First-principles data

Compound; Space group; Case; observed; Theory; Remark; Result
MnSn2 intermetallic; #140; -; -; PBEsol+DMFT; -; "maximum dynamically screened moment of a d shell in the paramagnetic state 3.030 μB; largest instantaneous d-shell magnetic moment 3.307 μB"
Sn6STe5; P-3m1; -; -; LDA; without LO-TO splitting; highest-frequency Γ mode without LO–TO splitting 188 cm⁻¹
Sr2AsI; #166; -; -; GGA-PBEsol; -; lowest Γ-point phonon frequency excluding acoustic modes (imaginary reported as negative) 58.85 cm⁻¹
TiPtPdZn intermetallic; #119; cell parameters taken from ScPtPdZn; -; HSE06; -; "density of states within about 0.2 eV of the Fermi energy 0.226 states/eV per atom; average Fermi velocity 2.975 10⁵ m/s"
Mg2PN3; #36; +0.5% uniaxial strain parallel to [001]; -; r²SCAN; -; low-frequency dielectric constant 9.2
titanium niobium tin carbide (TiNbSnC); #186; cell parameters taken from TiNbGaC; -; SG4; -; density of states within about 0.2 eV of the Fermi energy 0.467 states/eV per atom
cobalt nickel germanide (Co2NiGe2); #160; at 4 GPa; -; GGA-PBEsol; -; V/N 11.4 Å^3/atom
indium aluminum oxide (InAlO3); #160; at 3 GPa; -; PET-OMat-S (machine-learned potential); -; V/N 11.1 Å^3/atom
ferroelectric LiNbO3; -; +1% biaxial strain in (11-20), no Poisson relaxation; unstrained LiNbO3 (R-3): highest zone-centre phonon 738 cm⁻¹ (powder, Raman scattering); PET-OMat-S (machine-learned potential); without LO-TO splitting; highest-frequency Γ mode without LO–TO splitting 844 cm⁻¹
YAlO3; Pnma; +1.2% uniaxial strain along [100]; unstrained YAlO3 (P63/mmc): volume 12.34 Å³/atom (diffraction); GGA-PBEsol; -; V/N 10.2 Å^3/atom
Sr2ZrTiO6; C2/m; -0.8% biaxial strain in the (001) plane; -; MACE-MPA-0+D3(BJ) (machine-learned potential); -; "E(ε) − E(0) 1.545 meV/atom; mean in-plane normal stress in the tension-positive convention -2.392 GPa"
MgVI3Br; C2/m; -; -; PET-OMat-S+D3(BJ) (machine-learned potential); -; bulk modulus K 20 GPa
SnAu2Sb; Pm; -; -; rMS-RPBEl; -; "density of states within about 0.2 eV of the Fermi energy 0.416 states/eV per atom; average Fermi velocity 10.24 10⁵ m/s"
francium calcium chloride (Fr2CaCl4); #139; -; -; GGA-PBEsol; without LO-TO splitting; highest-frequency Γ mode without LO–TO splitting 273 cm⁻¹
Cd4SSe2Te; #160; -2% (10-10) biaxial strain; -; Stillinger-Weber (force field); -; lowest Γ-point phonon frequency excluding acoustic modes (imaginary reported as negative) 44.83 cm⁻¹
BaMg2As2O8; #148; at 3 GPa; -; r²SCAN; -; low-frequency dielectric constant 8.7
Rh2CuAl; P4/mmm; -; -; GGA-PBEsol; -; Θ_D (elastic) 433.0 K
Ba4BiTeSBr; I-4m2; -; -; MACE-MPA-0 (machine-learned potential); -; lowest Γ-point phonon frequency excluding acoustic modes (imaginary reported as negative) 33.86 cm⁻¹
Cu2RhAl3; Cmmm; -; -; PET-OMat-S (machine-learned potential); -; lowest Γ-point phonon frequency excluding acoustic modes (imaginary reported as negative) 62.97 cm⁻¹
Al3PO7; #160; -; -; SevenNet-0 (machine-learned potential); -; "C44 73.05 GPa; ν_H 0.293; longitudinal sound velocity v_l (polycrystalline) 9.107 km/s; polycrystalline transverse sound velocity 4.931 km/s; Θ_D (elastic) 749.9 K"
CoSn-type NiIn; -; -; -; HSEsol; -; V/N 16.5 Å^3/atom
CoSnCl5F; #1; -; -; r²SCAN; -; V/N 21.5 Å^3/atom
ZnCd3SeTe3; Pmm2; -; -; HSE06; -; calculated E_gap 1.49 eV
lutetium zirconium nitride (Lu2ZrN3); #164; cell parameters taken from Y2ZrN3; -; r2SCAN+SOC; -; calculated E_gap 0.00 eV